compound	symmetry	system	theory	result	expt.
orthorhombic GaSBr	Pca2_1, #29	-	PBE	magnetization M 0.0 μB/atom	-
orthorhombic Li5GaO4	Pbca, #61	-	HSE06	theoretical direct band gap 5.71 eV; theoretical density 2.97 g cm⁻³; decomposition energy (negative if stable) -24 meV atom⁻¹	-
orthorhombic Ca5Ni2O8	Immm, #71	-	r²SCAN+U	ΔE_f -2.5 eV per atom	-
PbCuO(OH)5	P1	-	r²SCAN+rVV10	cell volume per atom 9 A^3/atom	-
stannite-type Cu2HgSnSe4	-	-	r²SCAN+rVV10	ΔE_f -0.3 eV per atom	-
Cs2CoF6	Fm-3m	-	constrained RPA (on PBEsol's bands without spin)	on-site Coulomb repulsion U in the frontier d bands from constrained RPA 5.6 eV; on-site exchange interaction J of the frontier d bands in the constrained random-phase approximation 0.40 eV; cRPA U/W ratio of the frontier d bands 2.46; energy needed to transfer an electron from one ion to another, normalized by its orbitals' broadening from hopping 30.28	-
Li3Tl	Fm-3m	-	the RPA on formation and cohesion (on PBEsol's orbitals)	formation energy E_f at the RPA level -0.22 eV per atom; cohesive energy in the random-phase approximation 1.86 eV per atom	-
CsPd3TlPb4	Pmmm	-	r2SCAN	theoretical density 8.74 g cm⁻³; decomposition energy (negative if stable) 152 meV atom⁻¹; E_coh 3.07 eV per atom; electronic DOS g(E_F) 0.59 per eV per atom	-
cubic LaTiO3	-	-	r2SCAN	G 71 GPa; modulus of elasticity 190 GPa	-
Mn5Ge3N	P63/mcm	-	r2SCAN	G 60 GPa; modulus of elasticity 147 GPa	-
monoclinic B2SeS	P2/m, #10	-	r²SCAN+rVV10	cell volume per atom 15 A^3/atom	-
orthorhombic Cs2TiP2	Ibam, #72	-	PBE	theoretical E_g 0.4 eV	-
cubic CsTlCl3	Fm-3m, #225	gap: HSE06, wavelength: 1064, thickness: 500	r²SCAN+rVV10 with independent particles and HSE06's gap, at 1064 nm	index of refraction at λ = 1064 nm (if hν is below the direct bandgap) 2.17; Δn at 1064 nm (for hν < direct E_g) 0.000	-
PtTl2	I4/mcm	-	r2SCAN	G 22 GPa; modulus of elasticity 61 GPa	-
cubic NaTl2MoF6	Fm-3m, #225	-	r2SCAN	cell volume per atom 16 A^3/atom	volume 16.17 Å³/atom (diffraction)
tetragonal NdSbTe	I4/mmm, #139	-	PBE	ΔE_f -1.2 eV per atom	-